crystal; theory; remark; top zone-centre optical mode [cm⁻¹]; measured
thiogallate-type cadmium thioaluminate; r²SCAN; without LO-TO splitting; 449; highest zone-centre phonon = 447 cm⁻¹ (at room temperature, by Raman scattering, on a single crystal)